First-principles data

Formula, Symmetry, System, Functional, Remark, ω_max(Γ) [cm-1], experimental value
ordered Sc0.5Al0.5N, R-3m, "ε = +3% along [11-20], all other strain components zero", PBEsol, without LO-TO splitting, 658, -
ordered Ba0.5Sr0.5O2, I422, -, PBEsol, without LO-TO splitting, 863, -
In6P5As, P-4m2, -, SevenNet-0 (machine-learned potential), without LO-TO splitting, 307, -
Al3PAs2, I-4m2, -, MACE-MPA-0 (machine-learned potential), without LO-TO splitting, 400, -
AgHgH3, Pm-3m, -, PET-MAD-S 1.6 (machine-learned potential), without LO-TO splitting, 1226, -
ordered Ru2Ge0.5Si0.5, P-6m2, -, SevenNet-0 (machine-learned potential), without LO-TO splitting, 302, -
cubic antiperovskite Ca3NSb, -, -, PBE, without LO-TO splitting, 306, -
CsPbClI2, Pmmm, -, PET-OMAD-S (machine-learned potential), without LO-TO splitting, 119, -
CuAlTi2O6, R3, "ε = -3% along [1-100], all other strain components zero", PBE, without LO-TO splitting, 721, -
akimotoite (magnesium metasilicate), -, +2% [0001] uniaxial strain, PBEsol, without LO-TO splitting, 759, "unstrained MgSiO3 (R-3): highest zone-centre phonon 802 cm⁻¹ (powder, 293 K, Raman spectroscopy)"
RuPt, R-3m, -0.5% biaxial strain in the (0001) plane, PET-MAD-S 1.6 (machine-learned potential), without LO-TO splitting, 226, -
LiScS2, R-3m, (0001) plane strained biaxially by -3%, PBE+D3(BJ)-ATM, without LO-TO splitting, 391, -
MoSiC2, P63mc, "+2% (0001) biaxial strain, out-of-plane dimension fixed", MACE-MPA-0 (machine-learned potential), without LO-TO splitting, 633, -
ordered Mg0.75Zn0.25O, P4/mmm, under 10 GPa, PBEsol, without LO-TO splitting, 634, -
TiW, Cmmm, -, PBE, without LO-TO splitting, 230, -
rock-salt InSb, Fm-3m, -, PBEsol, without LO-TO splitting, 109, "InSb (zincblende, F-43m): highest zone-centre phonon 179.6 cm⁻¹ (300 K, polarized micro-Raman)"
NbSe2 (niobium diselenide), -, nanosheet, AM05, without LO-TO splitting, 293, -
delta′-NbN, P63/mmc, -, PET-OMAD-S (machine-learned potential), without LO-TO splitting, 658, -
Sr2NCl (strontium nitride chloride), R-3m, (0001) plane strained biaxially by -2%, PBEsol, without LO-TO splitting, 409, -
SiGe, Pmma, "+1% biaxial strain in the (001) plane, other dimensions held", Tersoff (force field), without LO-TO splitting, 497, "Si0.5Ge0.5 (diamond-type random alloy, Fd-3m): highest zone-centre phonon 490 cm⁻¹ (film, 300 K, Raman scattering)"
L12 Pt3Fe, Pm-3m, -, PBE, not the ground state; without LO-TO splitting, 181, -
Bi3SbSe3Te3, R3m, -, PET-MAD-S 1.6+D3(BJ) (machine-learned potential), without LO-TO splitting, 183, -
CoPtPdNi, Pmmm, -, PET-OMat-S (machine-learned potential), without LO-TO splitting, 227, -
GaAl4As5, R3m, -, GFN1-xTB (tight binding), without LO-TO splitting, 366, -
PtS2, P-3m1, +1.6% biaxial strain in the (0001) plane, PBE+D3(BJ), without LO-TO splitting, 327, "PtS2 (P-3m1): highest zone-centre phonon 343 cm⁻¹ (film, Raman)"
Mg2GeSiO6, R3, -, rigid-ion Morse (force field), without LO-TO splitting, 892, -
ordered Mg1.5Zn0.5SiO4, R-3m, -, MACE-MPA-0 (machine-learned potential), without LO-TO splitting, 774, -
ordered Si0.125Ge0.875, Amm2, -1% [010] uniaxial strain, GFN1-xTB (tight binding), without LO-TO splitting, 311, -
ordered Ba0.5Sr0.5ZrO3, R3m, -, rigid-ion Morse (force field), doubtful; without LO-TO splitting, 954, -
SrNi2As2, I4/mmm, "+3% (001) biaxial strain, out-of-plane dimension fixed", PET-MAD-S 1.6 (machine-learned potential), without LO-TO splitting, 216, -
YSc4InN6, C2/m, -, SevenNet-0 (machine-learned potential), without LO-TO splitting, 621, -
Cd3Ag5, Pm, -, SevenNet-0 (machine-learned potential), without LO-TO splitting, 144, -